Computed values

terbium nickel germanide Tb2Ni12Ge7 (space group P-6); DFT (r2SCAN); cell volume per atom 13.5 Å3/atom
LaPr3Ga4O12 (space group Pm); hybrid DFT (HSE06); cell volume per atom 11.7 Å3/atom
magnesium rhodium arsenide Mg4Rh7As6 (space group Im-3m); DFT (r2SCAN); cell volume per atom 15.5 Å3/atom; vs experiment: volume = 15.43 Å³/atom (diffraction)
Hf3Ni2Si3 (space group Cmcm); DFT (LDA); cell volume per atom 14.5 Å3/atom; vs experiment: volume = 15.35 Å³/atom (diffraction)